KIrS2 (space group P-3m1, #164) | PET-MAD-S 1.6 (machine-learned potential) | incompressibility: 69 GPa
marcasite-type iron diselenide (space group Pnnm, #58) | PBEsol | incompressibility: 139 GPa [lab value: bulk modulus 121.6 GPa (marcasite-type orthorhombic, single crystal, 300 K, single-crystal X-ray microdiffraction in diamond anvil cell)]
SnInPSe (space group P3m1, #156) | PET-OMAD-S+D3(BJ) (machine-learned potential) | incompressibility: 45 GPa
Ge3SSeTe (space group Cm, #8) | PET-OMat-S (machine-learned potential) | incompressibility: 32 GPa
Mg3PtZn3Ge2 (space group P-62m, #189) | PET-OMAD-S (machine-learned potential) | incompressibility: 80 GPa
La2CuZnN (space group P4/mmm, #123) | PET-OMat-S (machine-learned potential) | incompressibility: 75 GPa
MoNb2AlC2 (space group P3m1) | PBEsol | incompressibility: 222 GPa
Pb3Zn2Se2Te3 (space group Cm, #8) | PBEsol | incompressibility: 21 GPa
Fe5NiGa2 (space group I4/mmm, #139) | PET-OMat-S (machine-learned potential) | incompressibility: 136 GPa
NaGeCl3 (space group R3c, #161) | GAM | incompressibility: 9 GPa
SrMgAgSn2 (space group I-4m2, #119) | PET-OMat-S (machine-learned potential) | incompressibility: 42 GPa
Pb2LaS3 (space group P-3m1, #164) | PET-OMat-S (machine-learned potential) | incompressibility: 30 GPa
Sr4Pt (space group P2/m) | PET-OMat-S (machine-learned potential) | incompressibility: 14 GPa
Al4GeO8 (space group C2/m, #12) | PBEsol | incompressibility: 180 GPa
Lu3GaSiGe3O14 (space group C2/m, #12) | PBEsol | incompressibility: 223 GPa
MgZnSn2O6 (space group Imm2) | B3LYP | incompressibility: 83 GPa
In3AlSbAs3 (space group Pmm2, #25) | HSE06 | incompressibility: 58 GPa
Hg3ZnSe2STe (space group Cm, #8) | Stillinger-Weber (force field) | incompressibility: 57 GPa
Ag2SnSTe2 (space group Cmc21, #36) | PBEsol | incompressibility: 48 GPa
Mg2BeHg3Se3Te3 (space group Cm, #8) | PBEsol | incompressibility: 44 GPa
NaICl6 (space group R-3) | PET-MAD-S 1.6+D3(BJ) (machine-learned potential) | incompressibility: 16 GPa
ScGa2AlN4 (space group P3m1, #156) | PET-OMat-S (machine-learned potential) | incompressibility: 158 GPa
Hf2WAu (space group P4/mmm) | vdW-DF3-opt2 | incompressibility: 167 GPa
Pd2Ni2GeSi (space group P4mm, #99) | PBEsol | incompressibility: 196 GPa
Ni4In5Sn3 (space group P-43m, #215) | PBEsol | incompressibility: 95 GPa
Hf2W3CN4 (space group P3m1) | PET-OMat-S (machine-learned potential) | incompressibility: 318 GPa
BaCaNi2Si2 (space group P4mm, #99) | PBEsol | incompressibility: 28 GPa
SrZn2AlSi (space group Imm2, #44) | HSE06 | incompressibility: 62 GPa
Zn4SSeTe2 (space group R3m, #160) | Stillinger-Weber (force field) | incompressibility: 86 GPa
SrCaAuAg (space group F-43m, #216) | PBEsol | incompressibility: 44 GPa
LuTi2InC (space group P4/mmm, #123) | SOGGA | incompressibility: 133 GPa
YTeO (space group Cmce) | HSE06 | incompressibility: 88 GPa